Calculated properties

Task: estimate the PET-MAD result for a (001) slab of La₄ON (P4/nmm, #129).
Answer: non-dissociative NH₃ adsorption energy for structures optimised and evaluated with a machine-learning interatomic potential -0.55 eV

Q: What does r2SCAN give for HfGe₈Si₇ (F4̄3m, #216)?
A: The average volume per atom is 22.3 Å^3/atom.

Task: estimate the r2SCAN+rVV10 result for a (120) slab of Cs₁₂(HF)(SH)₆(SeH)₄Te (Pm, #6).
Answer: E_surf 0.28 J m-2

Q: What does BEEF-vdW against the same mixture relaxed again give for Hf₆IrGa₂ (P6̄2m, #189) (compare: mixture)?
A: The BEEF-vdW energy relative to the mixture of competing phases is 23 meV atom⁻¹.

Q: What does r2SCAN give for MgWN₂ (R3m, #160)?
A: The average volume per atom is 9.8 Å^3/atom.

Q: What does r2SCAN give for a (001) slab of Ni₆Au₁₁Ge₇ (P2₁, #4) (treated as non-magnetic)?
A: The work function Φ is 4.96 eV.

Q: What does r2SCAN give for a (100) slab of CsW₂ReTe₃ (P2₁/m, #11)?
A: The adsorption energy of the undissociated H₂ molecule with the r²SCAN meta-GGA is -0.06 eV.

Task: estimate the PBEsol, with faces that a learned potential relaxed and DFT didn't result for α-Fe₂O₃ (R3̄c, #167).
Answer: E_f (5 nm NP, from slabs relaxed by MLIP, not DFT) -1.188 eV/atom

Q: What does r2SCAN+U give for ZnNi12O6(OH)10F4 (C2/m)?
A: The compression modulus is 97 GPa.

Q: What does HSE06 give for Ni₃V₂O₈ (P2₁/c, #14)?
A: The average volume per atom is 11.4 Å^3/atom.
Measurements on Ni3V2O8 (Cmce) find a volume of 10.70 Å³/atom (diffraction).

Q: What does r2SCAN give for a (101̄2) slab of Ni2In-type MnPtGa?
A: The work function Φ is 4.53 eV.

Task: estimate the r2SCAN+rVV10 result for a (0001) slab of K₃Ti₈Sb₆Te₄ (R3̄m, #166).
Answer: E_surf 0.28 J m-2